First-principles data

Within DFT-r2SCAN, the Zn$_{Al}$ defect (next to 2 P and 2 Sb) in Al$_{3}$PSb$_{2}$ in #8 (site fraction 1/15) is found to have a calculated max. energy gap near E$_{F}$ of 1.157 eV and a calculated HOMO-LUMO gap of 0.000 eV. Within rigid-ion Morse (force field), the (001) surface of anatase-type SnO$_{2}$ (15.6-Å-thick slab) is found to have a surface energy σ of 1.45 J/m². A sheet of Hf4ZrSe10 in C2/m (2 layers) was studied in r2SCAN+rVV10, where its electron affinity equals 5.09 eV. Sb substituting for Ge (site 2 of 2) in Pt2Ge in P31m (1 in 9) was studied in LAK, where its DOS within ~0.4 eV of E$_{F}$ equals 0.176 states/eV per atom. Within DFT-PBEsol, P substituting for Se (next to 3 Cu and 1 Zn) in CuZnSe2 in R3m (25% P) is found to have a DOS within ~0.4 eV of E$_{F}$ of 0.528 states/eV per atom. Within r2SCAN+rVV10, the In$_{W}$ defect in NbWS$_{2}$Te$_{2}$ in #187 (site fraction 1/4) is found to have a DOS within ~0.4 eV of E$_{F}$ of 0.641 states/eV per atom. The (100) surface of Ag-In compound AgIn in #12 (9.6-Å-thick slab) was studied in optB88-vdW (remark: doubtful: it includes the strain energy of another functional's geometry), where its surface energy σ equals 0.55 J/m². The (100) surface of GeZrO$_{4}$ in #65 (13.2-Å-thick slab) was studied in MACE-MPA-0 (machine-learned potential), where its surface energy σ equals 0.66 J/m². Within r2SCAN+rVV10, VSnO$_{4}$ (vanadium tin oxide) in #65 is found to have a magnetic moment of 0.17 μB per atom. Within SevenNet-0 (machine-learned potential), the (0001) surface of beta-Si3N4 in P63/m (7.3 Å film) is found to have a surface energy σ of 2.65 J/m². In the lab, Si3N4 (phase not stated) shows a mean surface energy of 1.8 J/m² (clean powder surface). Within DFT (LDA), the (110) surface of Mo in #229 (19.9-Å-thick slab) (remark: doubtful: it includes the strain energy of another functional's geometry) is found to have a surface energy σ of 3.17 J/m². Measurements on Mo (bcc, Im-3m) find a mean surface energy of 2.2 J/m². ordered In$_{0.5}$Al$_{1.5}$O$_{3}$ in #146 was studied in DFT (LDA), where its calculated max. energy gap near E$_{F}$ equals 3.639 eV and its calculated HOMO-LUMO gap equals 3.639 eV. The Vac$_{K}^{×}$ defect in KPt$_{2}$Se$_{3}$ (potassium platinum selenide) in #166 (supercell of 24 atoms) was studied in DFT-PBE (remark: doubtful), where its M$_{tot}$ per cell equals 0.965 μ_B. The (110) surface of FeNi3B2 in Fmm2 (7.2 Å film) was studied in DFT-PBEsol (remark: not the ground state), where its mean distance to the closest neighbouring atom equals 2.019 Å, its film thickness t from the outermost nuclear positions equals 6.293 Å and its minimum atomic pair distance r$_{min}$ equals 1.949 Å. The Pb$_{Sn}$ defect in Hf$_{2}$CSn MAX phase (25% Pb-doped) was studied in DFT-r2SCAN, where its a-axis lattice constant equals 3.341 Å, its c-axis length equals 14.41 Å, its avg. dopant–NN distance (12 neighbors) equals 3.230 Å and its relative change in mean atomic volume equals 0.896 %. Within DFT-PBEsol, the Cu$_{Zn}$ defect in CdZnAsI in #160 (site fraction 1/7) is found to have an a-axis lattice constant of 4.385 Å, a c-axis length of 21.48 Å, a d$_{avg}$ (doped site to nearest atom) of 2.306 Å and a relative change in mean atomic volume of -1.372 %. Within SevenNet-l3i5 (machine-learned potential), the O$_{i}^{×}$ defect in ilmenite-type LiTaO$_{3}$ (40-atom cell, chemical potentials of the pure elements) is found to have a formation enthalpy of 1.56 eV. Within vdW-DF-C09, the Vac$_{W}^{×}$ defect in ordered W$_{0.25}$Mo$_{0.75}$S$_{2}$ in #187 (48-atom cell, chemical potentials of the pure elements) (remark: doubtful: it includes the strain energy of another functional's geometry) is found to have a formation enthalpy of 6.32 eV. Within HSEsol, a sheet of InGaSSe in P-3m1 (3 layers) (remark: doubtful) is found to have an electron affinity of 4.54 eV. Within DFT-PBE, the (110) surface of ordered Ba$_{0.5}$Sr$_{0.5}$O in #123 (5.4-Å-thick slab) is found to have a calculated minimum direct energy gap of 1.639 eV. Within PET-OMat-S (machine-learned potential), the (010) surface of ordered In$_{0.5}$Ga$_{0.5}$Sb in #8 (11.4-Å-thick slab) is found to have a surface energy σ of 0.21 J/m². Within DFT-PBE, the (11-20) surface of NaLiAl2S4 in P3m1 (5.8 Å film) is found to have an ionization potential of 5.82 eV. The In$_{Ta}$ defect in TaWS$_{2}$Se$_{2}$ in #187 (site fraction 1/4) was studied in PET-MAD-S 1.6 (machine-learned potential) (remark: doubtful: it includes the strain energy of another functional's geometry), where its energy of substitution equals 3.52 eV. Within DFT-PBE, the Te$_{I}$ defect in ordered KBr$_{0.5}$I$_{0.5}$ in #123 (site fraction 1/8) is found to have a M$_{tot}$ per cell of 1 μ_B and a largest on-site spin moment of 0.356 μ_B. Within revPBE, Ni in #225 is found to have a DOS within ~0.4 eV of E$_{F}$ of 1.470 states/eV per atom, a spin polarization around the Fermi energy of -67.93 % and a largest on-site spin moment of 0.671 μ_B. Experimentally, it has an ordered moment of 0.62 μB (for Ni, neutron scattering). Within HSE06@PBE, zinc-blende InP in #216 is found to have a calculated E$_{gap}$ of 1.11 eV. In the lab, it shows a band gap of 1.35 eV (300 K). Sb$_{3}$GaSe$_{4}$Te$_{2}$ in #8 was studied in r2SCAN+D4 (remark: doubtful: it includes the strain energy of another functional's geometry), where its enthalpy of formation equals -0.25 eV/atom. Within MACE-MPA-0 (machine-learned potential), the (110) surface of fcc Pt (12.5-Å-thick slab) is found to have a surface energy σ of 2.07 J/m². When Pt (Fm-3m) is measured, the mean surface energy is 2.28 J/m² (solid at melting point). A nanosheet of ordered Sb$_{2}$Se$_{1.5}$Te$_{1.5}$ in #12 (2L) was studied in PBE+D3(BJ), where its conduction-band effective mass equals 0.10 m_e. Within DFT-PBE, the As$_{Sb}^{×}$ defect in Ga$_{3}$As$_{2}$Sb in #8 (supercell of 30 atoms) is found to have an average outward movement of the atoms coordinating the defect site of -0.130 Å and a displacement d$_{max}$ of the most displaced host atom of 0.136 Å. Within revPBE, the (110) surface of zinc-blende GaBi (11.2-Å-thick slab) (remark: doubtful) is found to have a workfunction of 3.93 eV. Ga$_{2}$AlAs$_{2}$Sb in #156 was studied in SCAN, where its calculated HOMO-LUMO gap equals 0.000 eV.